InGaO$_3$ (R$\bar{3}$), +2.4% biaxial strain in the (0001) plane by HSE06@PBE → computed E$_g$ 2.9 eV [experiment: unstrained InGaO3 (β-Ga2O3 type, C2/m): band gap 3.3 eV (approximate)]
ordered GaTe$_{0.25}$Se$_{0.25}$S$_{0.5}$ (P3m1) by LDA (VWN) → computed E$_g$ 0.3 eV
3R β-CuCNS (R3m) by B3LYP → computed E$_g$ 3.7 eV [experiment: optical gap 3.6 eV (β, p-type, absorption edge at 345 nm, diffuse reflectance)]
rutile SnO2 (P42/mnm) by DFT-PBEsol → computed E$_g$ 0.9 eV [experiment: optical gap 3.63 eV (powder, diffuse reflectance)]
ordered Zr$_{0.5}$Ti$_{0.5}$O$_2$ (Cm), +3% biaxial strain in the (001) plane, other dimensions held by DFT (LDA) → computed E$_g$ 2.0 eV [experiment: unstrained Zr0.5Ti0.5O2 (alloy, Pbcn): band gap 3.65 eV (diffuse reflectance at room temperature)]
tetragonal zirconia by GW (G0W0@PBE) → computed E$_g$ 5.5 eV [experiment: band gap 5.8 eV (tetragonal)]
RbCuTiN$_2$ (P$\bar{4}$m2) by vdW-DF-cx → computed E$_g$ 1.0 eV
ordered HfSnS$_{2.5}$Se$_{1.5}$ (Pm) by DFT-r2SCAN (remark: doubtful: the gap is so narrow that the bands may be crossed or inverted) → computed E$_g$ 0.1 eV
GaVC2 (P3m1), -1% (0001) biaxial strain by DFT-r2SCAN → computed E$_g$ 0.0 eV
BiSb$_3$Te$_6$ (C2/m) by PBE+D3(BJ) → computed E$_g$ 0.0 eV [experiment: BiSb3Te6 (alloy, R-3m): band gap 0.17 eV (FTIR absorption edge)]
ordered Ge$_{0.25}$Si$_{0.75}$ (P$\bar{4}$m2) by DFT-HSE06 → computed E$_g$ 1.0 eV
RbKPtI$_6$ (F$\bar{4}$3m), -0.75% uniaxial strain along [111] by HSE06@PBE → computed E$_g$ 0.9 eV